| compound | symmetry | case | observed | theory | remark | result |
|---|---|---|---|---|---|---|
| TiF | P42/mmc | at 10 GPa | - | LDA | - | lattice constant a 3.350 Å; lattice constant c 4.282 Å; density 4.620 g/cm³; mean distance to the nearest neighbour 1.988 Å; shortest distance from Ti to another atom 1.988 Å |
| Ti3ReS8 | P-6m2 | at 0.5 GPa | - | PBEsol | - | calculated band gap 0.00 eV |
| Zr2PbBaO6 | P4/mmm | -1% biaxial strain in the (001) plane | - | LDA | - | calculated band gap 3.28 eV |
| β-InSe | - | - | - | MACE-MPA-0+D3(BJ) (machine-learned potential) | - | elastic constant C44 8.06 GPa; Poisson's ratio (Hill average) 0.294 |
| sphalerite (ZnS) | - | -0.5% uniaxial strain along [110] | unstrained ZnS (F-43m): band gap = 3.7 eV (295 K, optical transmission) | PBEsol | - | calculated smallest direct gap 1.871 eV |
| Co2RhTa | P4/mmm | - | - | PBE | - | volume 13.0 Å³ per atom |
| SnHf3O8 | Cmmm | - | - | MACE-MPA-0 (machine-learned potential) | - | volume 11.0 Å³ per atom |
| AlMo2Ir | P4/mmm | - | - | PBEsol | - | elastic Debye temperature 417.8 K |
| PtGe3Se3Te | P4/mmm | +1% uniaxial strain along [110] | - | r2SCAN | - | volume 21.6 Å³ per atom |
| rorisite (CaFCl) | P4/nmm | - | volume = 17.23 Å³/atom (diffraction) | r2SCAN+rVV10 | - | volume 16.8 Å³ per atom |
| Al2Ga3ScP6 | P3m1 | - | - | PET-MAD-S 1.6+D3(BJ) (machine-learned potential) | without LO-TO splitting | highest zone-center phonon frequency 463 cm⁻¹ |
| Na3SbS4 | I-43m | +2% uniaxial strain along [111], other dimensions held | - | GW (G0W0@PBE) | - | calculated band gap 3.37 eV |
| WNb3C2 | Cm | +1% uniaxial strain along [001], other dimensions held | - | SCAN | - | density of states within about 0.2 eV of the Fermi level 0.394 states/eV per atom |
| Na4RuIrO6 | C2 | +1.5% uniaxial strain along [100] | - | PBE | - | largest spin moment on one atom 1.585 μB |
| SiSeBr2 | C2/m | - | - | rVV10 | - | density of states within about 0.2 eV of the Fermi level 0.280 states/eV per atom |
| Mg4CaBaAs4 | P2/m | - | - | HSE06 | - | calculated smallest direct gap 1.812 eV |
| InGaAsBi | Pmm2 | - | - | r2SCAN+rVV10 | doubtful: it includes the strain energy of another functional's geometry | formation energy -0.11 eV per atom |
| Sc2GaN3 | P63/mmc | - | - | PBE | - | formation energy -1.22 eV per atom |
| Ni6PtMn | Pmm2 | - | - | r2SCAN | doubtful: it includes the strain energy of another functional's geometry | formation energy -0.11 eV per atom |
| ZrTe2 | P-3m1 | +1% biaxial strain in the (0001) plane | - | PW91 | - | density of states within about 0.2 eV of the Fermi level 0.320 states/eV per atom; mean Fermi velocity 5.024 10⁵ m/s |
| zinc blende GaSb | - | - | shear modulus = 34.2 GPa (isotropic average of measured elastic constants), Young's modulus = 88 GPa (zincblende, isotropic polycrystal average), C11 = 88.39 GPa (single crystal, 298 K), C12 = 40.33 GPa (single crystal, 293 K, ultrasonic), C44 = 43 GPa, Poisson's ratio = 0.248 (isotropic average of measured elastic constants) | PET-MAD-S 1.6+D3(BJ) (machine-learned potential) | - | shear modulus (Hill average) 28.93 GPa; Young's modulus (Hill average) 73.05 GPa; elastic constant C11 77.05 GPa; elastic constant C12 38.44 GPa; elastic constant C44 37.94 GPa; Poisson's ratio (Hill average) 0.263 |
| ZrPtSi | Pnma | - | - | r2SCAN | - | calculated band gap 0.00 eV |
| Mn6InGaC2 | P4/mmm | -1.5% biaxial strain in the (001) plane | - | PBE | doubtful | energy relative to the unstrained cell 8.134 meV/atom |
| SnCuAgSe3 | Cm | +0.75% uniaxial strain along [100] | - | PBEsol | - | longest distance from Cu to its first shell of neighbours 2.424 Å; mean transverse strain -0.238 % |
| TiZrHfO6 | P3m1 | - | - | PBEsol | - | calculated smallest direct gap 1.940 eV |
| CoFeLa2O6 | P-1 | +1.5% uniaxial strain along [100] | - | PBEsol | - | longest distance from O to its first shell of neighbours 1.978 Å; mean transverse strain -0.429 % |
| MoSeTe | P-6m2 | - | - | PBE+D3(BJ) | - | volume 21.8 Å³ per atom |
| hcp W | - | - | - | AM05 | - | density of states within about 0.2 eV of the Fermi level 0.983 states/eV per atom |
| Fe2Pt2PdNi | Cm | +3.6% uniaxial strain along [100], other dimensions held | - | PBE | - | net magnetic moment 1.29 μB per atom |
| W3NbSe4Te4 | Pm | +3% shear strain between [010] and [100] | - | PBE+D3(BJ) | - | mean distance to the nearest neighbour 2.607 Å; shortest distance from Te to its first shell of neighbours 2.714 Å; longest distance from Te to its first shell of neighbours 2.769 Å |
| Co3Cu | I4/mmm | -1.6% biaxial strain in the (110) plane | - | PBEsol | - | net magnetic moment 1.24 μB per atom |
| LiCrO2 | C2/m | - | LiCrO2 (R-3m): ordered moment = 2.68 μB (for Cr, give or take 0.13) | PBEsol+U | - | hole mass (harmonic mean over directions) 2.294 m_e; largest spin moment on one atom 2.900 μB |